Calculated properties

Within GGA-PBEsol, an aluminum dopant on a mercury site (site 1 of 2) in MgHg₄Te₅ (space group F222, No. 22) (sublattice concentration 1/12) is found to have an energy of substitution of 0.0 eV.
pyrite-type CuS₂ was studied in r2SCAN+D4, where its computed bandgap equals 0.0 eV. As measured, it has a band gap of 0 eV (a metal, no gap).
Within revPBE, an arsenic dopant on a phosphorus site in beta-Li₃PO₄ (sublattice concentration 1/4) is found to have a computed max. energy gap near E_F of 5.071 eV and a computed energy gap between occupied and unoccupied states of 5.071 eV. In the lab, undoped Li3PO4 (Pnma) shows an optical gap of 8.16 eV (single crystal, 293 K, optical absorption edge at K = 100 cm-1).
Within optB88-vdW, TiNiGeV (space group Pmn21) is found to have a formation energy per atom of -0.3 eV/atom.
The (0001) surface of Cu3Sn (space group P63/mmc) (4.3 Å film) was studied in DFT-LDA, where its average DOS within approximately ±0.2 eV of the Fermi level equals 0.503 states/eV per atom.
The (110) surface of HfPtSi (space group Pnma) (6.7 Å film) was studied in GGA-PBEsol, where its vacuum work function equals 4.2 eV.
CuCrSnS₄ (space group Imma, No. 74) was studied in GGA-PBEsol, where its maximum spin magnetic moment on a single atom equals 2.508 Bohr magnetons.
The (110) surface of FeCo2Pt (space group Pmmm) (6.3 Å film) was studied in GGA-PBEsol, where its mean nearest-neighbour (NN) spacing equals 2.453 Å, its geometric slab thickness excluding atomic radii equals 4.210 Å and its minimum distance between any two atoms equals 2.354 Å.
Within MACE-MPA-0 (machine-learned potential), Zn substituting for Cu in TiCuAl4 (space group I4/mmm) (1 in 4) is found to have an energy of substitution of 0.1 eV.
A (0 0 1)-oriented surface of HfTi₂N₃ (space group Immm, No. 71) (4.6 Å thick film) was studied in GGA-PBEsol, where its surface energy γ equals 3.1 J m-2.
A cobalt dopant on an osmium site in FeSi-type OsSi (space group P2₁3, No. 198) (25% Co-doped) was studied in GGA-PBE, where its total spin magnetic moment of the cell equals 1 Bohr magnetons and its maximum spin magnetic moment on a single atom equals 0.649 Bohr magnetons.
The neutral titanium vacancy in Pb₂HfTiO₆ (space group P4mm, No. 99) (40-atom host supercell, chemical potentials taken from the elemental phases) was studied in SevenNet-l3i5 (machine-learned potential), where its formation energy equals 11.7 eV.
Within GGA-PBEsol, a (1 0 0)-oriented surface of Cd₂ZnS₃ (space group C2, No. 5) (12.0 Å thick film) is found to have an E_vac − E_VBM of 6.0 eV.
Within PET-OMAD-S (machine-learned potential), a (11-20)-oriented surface of ScNbC₂ (space group R-3m, No. 166) (7.9 Å thick film) is found to have a surface energy γ of 3.2 J m-2.
Within DFT-LDA, the (10-10) surface of wurtzite AlN (space group P63mc) (16.3 Å film) is found to have a computed bandgap of 2.7 eV. In the lab, bulk AlN (adamantine, P63mc) shows a band gap of 6.2 eV (300 K).
A (0001)-oriented surface of β-MoSi₂ (11.0 Å thick film) was studied in GGA-PBE, where its surface energy γ equals 2.0 J m-2.
Within GGA-PBE, simple cubic Ge is found to have an average DOS within approximately ±0.4 eV of the Fermi level of 0.479 states/eV per atom.
A (1 1 0)-oriented surface of ZnTe (space group F-43m, No. 216) (13.1 Å thick film) was studied in bond-order (force field), where its surface energy γ equals 0.7 J m-2. Experimentally, the (110) surface of ZnTe (F-43m) has a surface energy of 0.56 J/m² ((110) face, fracture energy, fracture experiments).
Within GGA-PBE, a (0 0 1)-oriented surface of NiAl₂ (space group Immm, No. 71) (4.0 Å thick film) is found to have an average DOS within approximately ±0.2 eV of the Fermi level of 0.772 states/eV per atom.
TaS2 (space group R-3m) was studied in vdW-DF-cx, where its average DOS within approximately ±0.2 eV of the Fermi level equals 0.490 states/eV per atom.
pyrochlore-type In₂Si₂O₇ was studied in r²SCAN, where its formation energy per atom equals -2.4 eV/atom.
A sheet of 1T-HfS2 (space group P-3m1) (4 layers) was studied in PBE+D3(BJ), where its E_vac − E_VBM equals 6.3 eV.
Within DFT-LDA, a (1 1 0)-oriented surface of Mg₃ZnS₄ (space group P4/mmm, No. 123) (10.2 Å thick film) is found to have an E_vac − E_VBM of 5.5 eV.
Within GGA-PBE, a phosphorus dopant on a carbon site (site 1 of 3) in a sheet of PbSi₃C₃Sn (8.33% P-doped) is found to have a distance between the outermost atomic planes of 11.12 Å, an average distance from the impurity site to the 4 nearest atoms of 2.178 Å and a relative change in area per atom of 2.376 %.